DFT results

Q: What does PET-OMat-S (machine-learned potential) give for vanadium mononitride (VN) (P-62m)?
A: The atomic volume is 9.4 Å3/atom.
Measurements on VN (Fm-3m) find a volume of 8.79 Å³/atom (diffraction).